Computed values

| crystal | space group | system | theory | remark | result | expt. |
|---|---|---|---|---|---|---|
| NaSr4B3N6 | No. 229 | - | DFT (LDA) | - | computed band gap 1.93 eV | - |
| Lu2Si2O7 | No. 12 | - | DFT (LDA) | - | computed minimum vertical band gap 4.539 eV | optical gap = 7.15 eV (10 K, exciton peak in synchrotron VUV luminescence excitation) |
| CsRb2SbF6 | No. 146 | - | revTPSS | doubtful: it includes the strain energy of another functional's geometry | heat of formation -2.61 eV atom⁻¹ | - |
| SrCaPt3Zn | No. 160 | +0.75% [1-100] uniaxial strain | DFT-r2SCAN | - | D(E) averaged from about 0.2 eV below to about 0.2 eV above EF 0.279 states/eV per atom; strain-induced change in total energy 0.521 meV per atom; uniaxial normal stress (compression negative) 1.159 GPa | - |
| InVO4-III | - | +2.25% shear deformation between [010] and [001] | PET-OMat-S (machine-learned potential) | without LO-TO splitting | highest Γ-point phonon frequency 896 cm^-1 | unstrained InVO4 (Cmcm): highest zone-centre phonon = 918 cm⁻¹ (Raman) |
| SrGaAlSe4 | No. 125 | - | DFT-HSE06 | - | computed minimum vertical band gap 3.053 eV; direction-averaged hole mass mh (harmonic mean) 0.696 mₑ; G_VRH 19.44 GPa; VRH Young's modulus 48.30 GPa; elastic tensor component C11 47.86 GPa; elastic tensor component C12 19.86 GPa | - |
| Ta2PtPd | Cmmm | +1.5% biaxial strain in the (001) plane, other dimensions held | DFT-r2SCAN | - | avg. NN distance rNN 2.797 Å; shortest Pt–X distance (X in the first shell) 2.797 Å; longest Pt bond length in the first coordination shell 2.883 Å | - |
| Hf2SnS6 | No. 164 | under 1 GPa pressure | PET-MAD-S 1.6+D3(BJ) (machine-learned potential) | - | softest optical mode frequency at q = 0 (negative if unstable) 21.73 cm^-1 | - |
| In2N | No. 141 | - | DFT-PBEsol | - | heat of formation 0.41 eV atom⁻¹ | - |
| AlW2C2 | No. 71 | - | DFT-r2SCAN | - | ρ 12.13 g/cm3; avg. NN distance rNN 2.079 Å; lattice parameter a 2.930 Å; cell parameter along the b axis 4.167 Å; length of lattice vector c 9.386 Å; mean bond length between the Al site and its 4 nearest neighbours 2.072 Å | - |
| AlPS2Se2 | P1 | - | DFT-PBEsol | - | static εr 8.9 | - |
| PbWF6 | No. 149 | - | r2SCAN+SOC | - | D(E) averaged from about 0.2 eV below to about 0.2 eV above EF 1.111 states/eV per atom | - |
| CaO2 | No. 71 | under 10 GPa pressure | r2SCAN-L | - | average volume per atom 11.7 Å³/atom | - |
| HfAu4Si | No. 65 | lattice fixed to that of HfAu4Ga | DFT-HSE06 | - | computed band gap 0.00 eV | - |
| InGa2AsSb2 | No. 156 | under biaxial strain of -2.4% in the (0001) plane | DFT-PBEsol | - | D(E) averaged from about 0.2 eV below to about 0.2 eV above EF 0.110 states/eV per atom; strain-induced change in total energy 11.17 meV per atom; average in-plane stress (tensile positive) -2.593 GPa | - |
| TiNb2Al9 | No. 69 | - | DFT-PBEsol | - | average volume per atom 15.6 Å³/atom | - |